Simulation summary

Crystal; Space group; Case; Functional; Bulk modulus [GPa]; experiment
NbSe2; Pa-3; -; HSE06+D3(BJ); 121; NbSe2 (P63/mmc): bulk modulus 41 GPa
niobium(IV) carbide; P63/mmc; -; PET-MAD-S 1.6 (machine-learned potential); 258; NbC (Fm-3m): bulk modulus 300 GPa (room-temperature experiment of Brown et al. 1966)
MoAu2; Immm; -; DFT (PBEsol); 219; -
HgGeS; Pmn21; -; DFT (PBEsol); 22; -
FeCu2Al4; R3m; R3m ordering, 75% unlike pairs; PET-OMat-S (machine-learned potential); 110; -
TiP; Fm-3m; -; GAM; 131; -
Co4LiIn3; P4/mmm; -; r2SCAN meta-GGA; 108; -
Cs2KMoCl6; Fm-3m; -; r2SCAN meta-GGA; 21; -